First-principles data

We ran r²SCAN+U on monoclinic FeTiO3 (space group Cm) and found that its ρ is 4.80 g cm⁻³ and its ΔE vs. competing phases is 86 meV per atom. Measurements on FeTiO3 (ilmenite, R-3) find a density of 4.7 g/cm³ (from specific gravity). When tetragonal CsN5 (space group I4cm) is calculated with the RPA on formation and cohesion (on r²SCAN's orbitals), the formation energy from exact exchange plus RPA correlation (EXX+RPA) is 0.12 eV atom⁻¹. When Mn2PtGa (space group I4/mmm) is calculated with r2SCAN meta-GGA, the max. atomic moment is 3.85 Bohr magnetons, the μ_0M_s is 0.00 T, the absolute value of the spin polarization at EF is 0.0 % and the ferromagnetic stabilization energy relative to the lowest competing magnetic order is -88.5 meV per magnetic atom. When tetragonal Na5HoTe4 (space group I41/amd) is calculated with GGA-PBE, the E_form is -0.94 eV atom⁻¹. We ran r²SCAN+rVV10 on trigonal Hf3Te4S2 (space group P3m1) and found that its cell volume per atom is 27.9 Å^3/atom. When rhombohedral Tl2Hf(BO3)2 (space group R-3m) is calculated with r2SCAN meta-GGA, the ΔE vs. competing phases is -6 meV per atom. When Y3Mg2CoSi3 (space group Amm2) is calculated with r2SCAN meta-GGA, the cell volume per atom is 19.6 Å^3/atom. When hexagonal LaPtSi (space group P63/mmc) is calculated with GGA-PBE, the ρ is 8.90 g cm⁻³, the ΔE vs. competing phases is 30 meV per atom, the cohesive energy is 5.89 eV atom⁻¹ and the DOS at the Fermi level is 0.92 per eV per atom. We ran r2SCAN meta-GGA on hexagonal LiZnAs (space group P63mc) and found that its shear modulus is 39 GPa and its elastic modulus is 97 GPa. We ran r2SCAN meta-GGA on monoclinic MnNb4N5 (space group Cm) and found that its E_form is -1.18 eV atom⁻¹. When monoclinic Cs2ZnSiO4 (space group Cm) is calculated with r2SCAN meta-GGA, the E_form is -2.28 eV atom⁻¹. When tetragonal Ag2AuIn5Bi (space group I-4m2) is calculated with r2SCAN meta-GGA, the ρ is 8.85 g cm⁻³, the ΔE vs. competing phases is 44 meV per atom, the cohesive energy is 2.71 eV atom⁻¹ and the DOS at the Fermi level is 0.37 per eV per atom. We ran r2SCAN meta-GGA on monoclinic Mn6Co6BP5 (space group Pm) and found that its ρ is 7.10 g cm⁻³, its ΔE vs. competing phases is 21 meV per atom, its cohesive energy is 4.51 eV atom⁻¹ and its DOS at the Fermi level is 0.33 per eV per atom. When cubic Ca2PdAg (space group Fm-3m) is calculated with GGA-PBE, the E_form is -0.50 eV atom⁻¹. We ran GGA-PBE on LiMn(TeO3)2 (space group P21/c) and found that its max. atomic moment is 3.14 Bohr magnetons, its μ_0M_s is 0.00 T and its ferromagnetic stabilization energy relative to the lowest competing magnetic order is -2 meV per magnetic atom. When monoclinic TlMnF4 (space group C2/c) is calculated with r²SCAN+U (remark: the magnetic order is undecided), the max. atomic moment is 3.29 Bohr magnetons, the μ_0M_s is 0.51 T and the ferromagnetic stabilization energy relative to the lowest competing magnetic order is 0.0 meV per magnetic atom. Measurements on TlMnF4 (phase not stated) find an ordered moment of 3.13 μB (for Mn, 1.34 K, neutron powder diffraction). When tetragonal Ca2Cu3O4Cl2 (space group I4/mmm) is calculated with r2SCAN meta-GGA, the degree of spin polarisation of a current flowing in the best direction is 0.0 %, the max. AM spin splitting is 0.00 eV and the mean altermagnetic spin-splitting energy ⟨ΔE⟩ is 0.000 eV. We ran HSE06+D3 on cubic KPbNbTcO6 (space group F-43m) and found that its net magnetic moment μ is 0.00 μB/atom. When α-Fe2O3 (space group R-3c) is calculated with r2SCAN meta-GGA, the max. atomic moment is 3.70 Bohr magnetons, the μ_0M_s is 0.00 T and the ferromagnetic stabilization energy relative to the lowest competing magnetic order is -398 meV per magnetic atom. Measurements on Fe2O3 (R-3c) find an ordered moment of 4.9 μB (α, for Fe, 4.2 K) and a saturation magnetisation of 0.00314 T (hematite, weak moment from spin canting). We ran r2SCAN meta-GGA on LuFeCo (space group Imma) and found that its calculated E_gap is 0.00 eV. We ran r2SCAN meta-GGA on K3Fe2Ge2S8 (space group P-1) and found that its E_form is -0.86 eV atom⁻¹. When L12 Cu3Au is calculated with r2SCAN meta-GGA, the shear modulus is 52 GPa and the elastic modulus is 140 GPa. In the lab, Cu3Au (fcc, Fm-3m) shows a Young's modulus of 114.74 GPa (polycrystal). We ran r2SCAN meta-GGA on tetragonal U2N2Se (space group I4/mmm) and found that its E_form is -1.77 eV atom⁻¹. We ran HSE06 hybrid DFT on GeAs2Te4 (space group R-3m) and found that its calculated direct band gap is 0.63 eV. When B-Nb2O5 (space group C2/c) (no spin) is calculated with GGA-PBE, the calculated E_gap is 2.57 eV. Measurements on Nb2O5 (phase not stated) find a band gap of 3.4 eV (approximate). When fluoborite (Mg3(BO3)F3) is calculated with HSE06 hybrid DFT, the calculated direct band gap is 7.61 eV. We ran r²SCAN+rVV10 on monoclinic TaOI2 (space group C2/m) and found that its ρ is 6.97 g cm⁻³, its ΔE vs. competing phases is -15 meV per atom and its cohesive energy is 5.00 eV atom⁻¹. We ran r2SCAN meta-GGA on hexagonal TiMnGe (space group P-62m) and found that its net magnetic moment μ is 0.86 μB/atom. We ran HSE06+D3 on trigonal ZnMnS2 (space group P3m1) and found that its ρ is 3.78 g cm⁻³. When Ni4BeB (space group P4/mcc) is calculated with r2SCAN meta-GGA, the bulk modulus is 230 GPa. We ran r²SCAN+rVV10 on orthorhombic BaCu3O4 (space group Cmmm) and found that its ρ is 5.55 g cm⁻³, its ΔE vs. competing phases is 25 meV per atom and its cohesive energy is 4.58 eV atom⁻¹. We ran GW (G0W0 from r²SCAN) on tetragonal Li2BaGeS4 (space group I-42m) (start: r²SCAN) and found that its calculated E_gap is 4.04 eV. Measurements on Li2BaGeS4 (I-42m) find a band gap of 3.66 eV (powder).